First-principles data

Task: estimate the r²SCAN result for Ag3TaSSe3 (R3m).
Answer: lattice constant a 8.638 Å, lattice constant c 11.00 Å, density 5.421 g/cm³ and mean distance to the nearest neighbour 2.455 Å

Experimentally, unstrained PbCsBr3 (orthorhombic, Pnma) has a density of 4.86 g/cm³.
Q: What does r²SCAN give for PbCsBr<sub>3</sub> (I4/mcm) (+0.8% biaxial strain in the (110) plane)?
A: The lattice constant a is 8.237 Å, the lattice constant c is 12.15 Å, the density is 4.673 g/cm³, the mean distance to the nearest neighbour is 3.153 Å, the shortest distance from Pb to its first shell of neighbours is 2.988 Å and the longest distance from Pb to its first shell of neighbours is 3.037 Å.

Q: What does r²SCAN+D3(BJ) give for LaBr<sub>2</sub> (R3m)?
A: The lattice constant a is 4.109 Å, the lattice constant c is 20.77 Å, the density is 4.898 g/cm³, the mean distance to the nearest neighbour is 3.044 Å, the shortest distance from Br to its first shell of neighbours is 3.044 Å and the longest distance from Br to its first shell of neighbours is 3.044 Å.

Task: estimate the r²SCAN+rVV10 result for CaInSI (R3m).
Answer: lattice constant a 4.151 Å, lattice constant c 25.22 Å, density 4.154 g/cm³, mean distance to the nearest neighbour 2.936 Å and mean distance from I to its 3 nearest neighbours 3.126 Å

Q: What does r²SCAN give for LaNiGe (P-6m2)?
A: The lattice constant a is 4.129 Å, the lattice constant c is 4.320 Å, the density is 7.033 g/cm³ and the mean distance to the nearest neighbour is 2.662 Å.

Experimentally, InRuSc2 (P4/mmm) at ambient pressure has a = 3.303, c = 7.052 Å (293 K, diffraction).
Q: What does r²SCAN give for InRuSc<sub>2</sub> (P4/mmm) (at 4.5 GPa)?
A: The lattice constant a is 3.268 Å, the lattice constant c is 6.951 Å, the density is 6.840 g/cm³, the mean distance to the nearest neighbour is 2.824 Å, the shortest distance from Ru to its first shell of neighbours is 2.749 Å and the longest distance from Ru to its first shell of neighbours is 2.749 Å.

Task: estimate the r²SCAN+D3(BJ) result for TeSe2 (C2) (at 2 GPa) (remark: doubtful: two programs disagree under rev-vdW-DF2).
Answer: lattice constant a 7.234 Å

Q: What does r²SCAN+rVV10 give for WVSe<sub>2</sub>Te<sub>2</sub> (P3m1)?
A: The lattice constant a is 3.441 Å, the lattice constant c is 13.50 Å, the density is 7.771 g/cm³ and the mean distance to the nearest neighbour is 2.582 Å.

Q: What does HSE06 give for SrMg2H6 (P-31m) (-1.5% biaxial strain in the (11-20) plane)?
A: The lattice constant a is 5.095 Å, the lattice constant c is 5.052 Å, the density is 2.054 g/cm³, the mean distance to the nearest neighbour is 1.985 Å, the shortest distance from Sr to its first shell of neighbours is 2.402 Å and the longest distance from Sr to its first shell of neighbours is 2.411 Å.

Q: What does r²SCAN give for Re<sub>4</sub>S<sub>4</sub>Te<sub>3</sub>Se (R3m) (+1% biaxial strain in the (0001) plane)?
A: The lattice constant a is 7.113 Å, the lattice constant c is 17.52 Å, the density is 8.662 g/cm³, the mean distance to the nearest neighbour is 2.478 Å, the shortest distance from Te to its first shell of neighbours is 2.808 Å and the longest distance from Te to its first shell of neighbours is 2.812 Å.

Task: estimate the r²SCAN result for Ge<sub>5</sub>Si (P3m1) (-0.8% uniaxial strain along [0001]).
Answer: lattice constant a 3.986 Å, lattice constant c 9.666 Å, density 4.885 g/cm³, mean distance to the nearest neighbour 2.420 Å, shortest distance from Ge to its first shell of neighbours 2.387 Å and longest distance from Ge to its first shell of neighbours 2.448 Å

Measurements on Sc2Si2O7 (C2/m) find a = 6.503, b = 8.498, c = 4.682 Å (structure refinement, on the paper's own axes). Measurements on Sc2Si2O7 (C2/m) at ambient pressure find a density of 3.39 g/cm³.
Task: estimate the r²SCAN result for thortveitite (Sc<sub>2</sub>Si<sub>2</sub>O<sub>7</sub>) (at 6 GPa).
Answer: lattice constant a 6.469 Å, lattice constant b 8.382 Å, lattice constant c 4.645 Å, density 3.483 g/cm³, mean distance to the nearest neighbour 1.698 Å and shortest distance from Sc to its first shell of neighbours 2.068 Å

Experiment gives WO2 (monoclinic, P21/c) at ambient pressure a density of 10.82 g/cm³ (X-ray density).
Task: estimate the r²SCAN result for WO2 (Fm-3m) (at 15 GPa).
Answer: lattice constant a 4.850 Å, density 12.57 g/cm³, mean distance to the nearest neighbour 2.100 Å, shortest distance from O to its first shell of neighbours 2.100 Å, longest distance from O to its first shell of neighbours 2.100 Å and change in volume -4.116 %

Q: What does r²SCAN+D3(BJ) give for BiAsSe (C2/m) (at 1 GPa)?
A: The lattice constant a is 5.713 Å, the lattice constant b is 5.647 Å, the lattice constant c is 9.982 Å, the density is 7.484 g/cm³ and the mean distance to the nearest neighbour is 2.678 Å.

Q: What does r²SCAN give for B<sub>3</sub>P<sub>2</sub>Sb (Imm2)?
A: The lattice constant a is 3.361 Å, the lattice constant b is 10.09 Å, the lattice constant c is 4.782 Å, the density is 4.425 g/cm³, the mean distance to the nearest neighbour is 2.000 Å and the shortest distance from B to its first shell of neighbours is 1.954 Å.

Q: What does r²SCAN give for InAl5P4Sb2 (P3m1)?
A: The lattice constant a is 4.060 Å, the lattice constant c is 20.19 Å, the density is 3.557 g/cm³ and the mean distance to the nearest neighbour is 2.447 Å.